First-principles data

PET-OMat (a learned potential that was trained on PBE), at its own relaxed structure and not DFT's predicts that GdSi (gadolinium monosilicide) (space group Pnma) has an atomic volume of 22.4 A^3/atom. In experiments on it, the volume is 22.12 Å³/atom (diffraction).